crystal & space group & method & volume per atom [Å³ per atom] & measured \\
\hline
GaSiSe & R-3m & r²SCAN+D4 & 23.2 & - \\
Cd6SiTe8 & F-43m & r²SCAN+rVV10 & 33.5 & - \\
InGeSe3 & R-3 & r²SCAN & 26.8 & - \\
neodymium rhodium phosphide NdRh2P & Cmcm & r²SCAN & 17.8 & - \\
gadolinium zinc aluminum germanide GdZnAlGe2 & P3m1 & r²SCAN+rVV10 & 20.5 & - \\
Nd5Ge3C & P-31m & r²SCAN & 26.0 & - \\
GdAuZn2 intermetallic & Fm-3m & r²SCAN & 18.1 & - \\
Ca3La2Ag3TiF18 & P1 & PBE0 & 13.3 & - \\
FeTiSn(PO4)3 & R3c & r²SCAN+U & 13.3 & - \\
yttrium nickel arsenide YNi4As & Cmmm & r²SCAN & 13.7 & - \\
YbAu3 intermetallic & Pmmn & GGA-PBEsol & 18.9 & volume 18.70 Å³/atom (diffraction) \\
copper tantalum sulfide & I-42m & r²SCAN & 18.7 & - \\
zirconium antimonide Zr5Sb4 & P63/mcm & GGA-PBEsol & 21.5 & - \\
Sr3In2(AsO4)4 & P21/c & HSE & 14.3 & - \\
trigonal magnesium arsenide & - & r²SCAN & 21.2 & Mg3As2 (Pn-3m): volume 22.70 Å³/atom (diffraction) \\
Ag8Mg3Ga4IrF28 & Pm & HSEsol & 13.0 & - \\
praseodymium zirconate pyrochlore & - & r²SCAN & 14.1 & - \\
BaAgSF & P4/nmm & r²SCAN & 21.1 & - \\
AuAlTeS & Cc & r²SCAN+rVV10 & 25.1 & - \\
perovskite CaZrS3 & Pnma & r²SCAN+rVV10 & 22.0 & - \\
Y8CrNi8Bi7 & F-43m & r²SCAN & 22.3 & - \\
barium arsenide Ba3As4 & Fdd2 & r²SCAN+rVV10 & 32.7 & - \\
ScHfN2 & P63/mmc & r²SCAN & 11.4 & - \\
ZnGa2GeN4 & Pmn21 & HSE06+D3 & 11.1 & - \\
sodium lanthanum osmium hydride NaLaOsH6 & F-43m & r²SCAN & 10.9 & - \\
Sb3Se4 & C2/m & r²SCAN+D4 & 27.9 & - \\
titanium osmium silicide Ti15OsSi16 & Cm & r²SCAN & 14.6 & - \\
barium yttrium scandium oxide Ba24YSc23O60 & Pm & r²SCAN & 15.7 & - \\
zirconium titanium oxide Zr2TiO6 & P42/mnm & r²SCAN+rVV10 & 11.9 & - \\
Mg2Si5N8 & Pmn21 & r²SCAN & 12.0 & - \\
Mn2Al & I4/mmm & r²SCAN+rVV10 & 13.3 & - \\
antiperovskite Ca3PbO & Pm-3m & r²SCAN+rVV10 & 22.4 & volume 22.77 Å³/atom (diffraction) \\